First-principles data

cubic IrSn2 (Fm-3m); PET-OMat-S (machine-learned potential) (remark: without LO-TO splitting); ω_max(Γ) 139 cm^-1
trigonal HfSSe (P3m1), +0.5% (0001) biaxial strain; PBE+D3(BJ); lowest Γ-point phonon frequency excluding acoustic modes (imaginary reported as negative) 108.1 cm^-1
SnGeSi6 (R3m); GW (G₀W₀@PBEsol); computed minimum direct band gap 0.515 eV
rhombohedral ordered ZnTe0.5Se0.5 (R-3m); PET-OMat-S (machine-learned potential); lowest Γ-point phonon frequency excluding acoustic modes (imaginary reported as negative) -50.81 cm^-1
TiSiC2 (P63mc); PBE (remark: doubtful); ε(0) 24
SnGeSeTe (R3m); rVV10; effective mass of electrons 0.26 m_e
orthorhombic CaIrO3 (Cmcm), under an applied pressure of 4 GPa; PBE; lattice constant a 3.195 angstrom; b 9.755 angstrom; c 7.311 angstrom; ρ 8.169 g cm⁻³; mean nearest-neighbor separation 2.079 angstrom; shortest O–neighbor distance in the first coordination shell 1.983 angstrom [experiment: CaIrO3 (Cmcm): a = 3.146, b = 9.864, c = 7.299 Å (powder X-ray diffraction, on the paper's own axes)]
monoclinic ordered PtGe0.25Si0.75 (Pm), +1% (010) biaxial strain; PBEsol; longest center-to-vertex distance in the Ge coordination polyhedron 2.911 angstrom; εzz (z normal to the (010) plane) -1.217 %
PbCdI4 (P3m1); optB88-vdW+U; hole conductivity effective mass (directional harmonic mean) 0.973 m_e
monoclinic Co3Sn3Si (Cm), +2% (001) biaxial strain; LAK; computed energy gap 0.0 eV
cubic Pd (Fm-3m); PBE; V/N 15 Å³/atom [experiment: volume 14.75 Å³/atom (diffraction)]
orthorhombic HfPdSi (Pnma), under an applied pressure of 10 GPa; PET-MAD-S 1.6+D3(BJ) (machine-learned potential); lowest Γ-point phonon frequency excluding acoustic modes (imaginary reported as negative) 119.0 cm^-1
GaAlN2 (R3m); PBEsol; ρ 4.741 g cm⁻³; mean nearest-neighbor separation 1.905 angstrom; lattice constant a 3.138 angstrom; c 15.37 angstrom; avg. NN distance at the N site (4 neighbors) 1.922 angstrom
orthorhombic Al2B2N3P (Pmm2), under an applied pressure of 0.5 GPa; HSE06@PBE; computed minimum direct band gap 2.698 eV
rhombohedral MgGeN2 (R3m); revPBE+D3(BJ); elastic constant C44 43.51 GPa
InAl2P3 (I-4m2); LDA; ε(0) 11
trigonal ordered ZrS0.75Se1.25 (P3m1); r2SCAN+rVV10 (remark: doubtful: it includes the strain energy of another functional's geometry); heat of formation -1.5 eV/atom
monoclinic LiMn3O6 (Cm); PBE+U; V/N 10 Å³/atom
rhombohedral C (R-3m), uniaxially strained by +1% along [1-100], zero transverse strain; rev-vdW-DF2; energy relative to the unstrained structure 2.782 meV atom⁻¹; uniaxial tensile stress (negative in compression) 10.02 GPa
trigonal AlBN2 (P3m1); LDA (remark: without LO-TO splitting); ω_max(Γ) 1036 cm^-1
monoclinic In5BN3P3 (Cm); MACE-MPA-0 (machine-learned potential); lowest Γ-point phonon frequency excluding acoustic modes (imaginary reported as negative) -553.9 cm^-1
monoclinic ordered MoS1.5Se0.5 (P2_1/m), uniaxially strained by +1.5% along [010], zero transverse strain; GFN1-xTB (tight binding) (remark: doubtful: it relaxed to a cell whose proportions differ from the given one's by over 8%); hole conductivity effective mass (directional harmonic mean) 1.078 m_e; energy relative to the unstrained structure 1.754 meV atom⁻¹; uniaxial tensile stress (negative in compression) 2.000 GPa
orthorhombic In2Ga2N3As (Pmm2); GFN1-xTB (tight binding); G_VRH 28.79 GPa; Young's modulus (Voigt–Reuss–Hill average) 76.82 GPa
tetragonal Ru4BiP (P4mm); LAK; V/N 17 Å³/atom